Benchmark for SbSiTe3 (R-3)

Lattice thermal conductivity at 300 K. Calculations give 2.72 W/(m K) with Boltzmann equation in PET-MAD, on a structure that the potential relaxed and DFT didn't, by the Boltzmann equation in a learned potential, 2 W/(m K) with Boltzmann equation in r²SCAN+rVV10 and 2 W/(m K) with r²SCAN+rVV10. Measurements give 1 W/(m K) (thermal conductivity, polycrystal, 310 K, less the electrons' part).

Band gap. Calculations give 0.93 eV with HSE06, 0.36 eV with optB86b-vdW, 0.79 eV with G0W0 with spin-orbit coupling, 0.84 eV with r2SCAN, 0.32 eV with LDA, 1.02 eV with GW (G0W0 from r²SCAN), 0.70 eV with HSE06, with r²SCAN's spin-orbit correction, 0.96 eV with DD-r²SCANH, 0.67 eV with SCAN, 0.34 eV with rev-vdW-DF2, 1.06 eV with evGW0, 0.71 eV with DD-RSH-CAM, 0.34 eV with PBEsol and 0.77 eV with r²SCAN+D4. In the lab it is 0.6 eV (powder, optical absorption edge).

Lattice constant c. Calculations give 21.27 Å with rev-vdW-DF2 and 21.63 Å with r²SCAN+D3(BJ). In the lab it is 21.186 Å (single crystal, 293 K, single-crystal X-ray diffraction).

Lattice constant a. Calculations give 7.235 Å with rev-vdW-DF2 and 7.199 Å with r²SCAN+D3(BJ). In the lab it is 7.167 Å (single crystal, 293 K, single-crystal X-ray diffraction).